Calculated properties

r2SCAN+rVV10 run on Cs2LiWCl6 (space group Fm-3m) finished: net magnetic moment = 0.00 μB per atom
r2SCAN+rVV10 fit to orders, Monte Carlo run on MnCrOF5 (space group P1), transition: Néel finished: Néel temperature by the fit to orders = 101 K
DFT (r2SCAN) run on tetragonal Mg₄Ni₃O₈ (space group I4/mmm, no. 139) finished: net magnetic moment = 0.00 μB per atom
DFT (r2SCAN) run on TmCuGe (space group P63mc) finished: volume = 18.0 Å³ per atom
r2SCAN+U run on rhombohedral Ba₂CeWO₆ (space group R3̄, no. 148) finished: density = 7.31 g/cm³, energy above competing phases = 22 meV/atom
DFT (r2SCAN) run on monoclinic Ge₃O₄F₄ (space group P2/m, no. 10) finished: calculated least direct gap = 3.37 eV
DFT (r2SCAN) run on Tl3AgO2F4 (space group Pmc21) finished: volume = 15.8 Å³ per atom
DFT (r2SCAN) run on tetragonal MnCoIrGe (space group P4/nmm, no. 129) finished: net magnetic moment = 1.25 μB per atom
DFT (PBE) run on C15 TaCo2 (space group Fd-3m) finished: volume = 12.7 Å³ per atom [experimental value: volume = 12.59 Å³/atom (diffraction)]
HSEsol run on Ba2IBrF2 (space group Pmma) finished: volume = 26.4 Å³ per atom
r2SCAN+D4 run on Si3H3OBr7·H2O (space group P1) finished: volume = 24.8 Å³ per atom
DFT (PBE) run on tetragonal NaBa₂CuO₄ (space group I4/mmm, no. 139), compare: mixture finished: volume in PBE = 16.39 Å³ per atom, formation energy in PBE = -1.799 eV per atom
r2SCAN+rVV10 run on Rb2PtSe2 (space group Immm) finished: density = 6.06 g/cm³, energy above competing phases = -93 meV/atom, cohesive energy = 3.69 eV/atom
DFT (r2SCAN) run on tetragonal CuAl₂AsSe₂ (space group I4̄m2, no. 119) finished: calculated band gap = 1.15 eV
DFT (PBE) run on rhombohedral TiV₂B₆ (space group R3̄m, no. 166) finished: volume = 8.1 Å³ per atom
hybrid DFT (HSE06) run on tetragonal NaMn₄O₈ (space group P4₂/m, no. 84) finished: net magnetic moment = 0.00 μB per atom